First-principles data

RaYInO4 (Pca21); HSE06 hybrid DFT; calculated least direct gap 3.44 eV; calculated band gap with spin-orbit coupling 3.34 eV; density 7.13 g/cm³; energy above competing phases 111 meV/atom
Li2CdGeS4 (Pmn21); r2SCANh; calculated least direct gap 3.49 eV; calculated band gap with spin-orbit coupling 3.48 eV; density 3.20 g/cm³; energy above competing phases -11 meV/atom; vs observed: optical gap = 3.1 eV (at an unstated temperature, by diffuse reflectance), band gap = 3.15 eV
LiLaSe2 (R-3m); HSE06 hybrid DFT; calculated least direct gap 3.24 eV; calculated band gap with spin-orbit coupling 2.36 eV; density 4.88 g/cm³; energy above competing phases 34 meV/atom
Ba2ThTiO6 (P4/mmm); HSE06 hybrid DFT; calculated least direct gap 3.87 eV
Cu2CdGeTe2Se2 (C2); HSE06 hybrid DFT; calculated least direct gap 0.79 eV; calculated band gap with spin-orbit coupling 0.66 eV
Dy2O2Te (dysprosium oxytelluride) (I4/mmm); HSE06 hybrid DFT (remark: 4f levels left out); calculated least direct gap 2.96 eV
La2MgO4 (Cmce); HSE06 hybrid DFT; calculated least direct gap 4.85 eV; density 6.34 g/cm³; energy above competing phases 58 meV/atom
SnSe2 (I-42d); HSE06 hybrid DFT; calculated least direct gap 2.19 eV; vs observed: SnSe2 (CdI2 type, P-3m1): smallest direct gap = 1.97 eV (single crystal, 77 K, allowed direct transitions, optical absorption edge)
Cd4ZnTe5 (R3m); r2SCAN meta-GGA; calculated least direct gap 1.14 eV; calculated band gap with spin-orbit coupling 0.87 eV; vs observed: Cd0.8Zn0.2Te (alloy, F-43m): optical gap = 1.57 eV (300 K, transmission cut-on energy, optical transmission); Cd4ZnTe5 (alloy, F-43m): band gap = 1.57 eV (300 K, optical transmission cut-on)
Na2SrAl4Si4O16 (Iba2); HSE06 hybrid DFT; calculated least direct gap 6.63 eV
ScGaO3 (Pnma); HSE06 hybrid DFT; calculated least direct gap 6.22 eV
SrIn2As2 (P63/mmc); HSE06 hybrid DFT; calculated least direct gap 0.27 eV
TaVO5 (Pnma); HSE06 hybrid DFT; calculated least direct gap 3.57 eV
AgCd2InSe4 (Cm); HSE06 hybrid DFT; calculated least direct gap 0.74 eV
CuCo4InTe8 (F-43m); HSE06 hybrid DFT; calculated least direct gap 0.56 eV
PbSiO4 (I-4); r2SCAN meta-GGA; calculated least direct gap 2.81 eV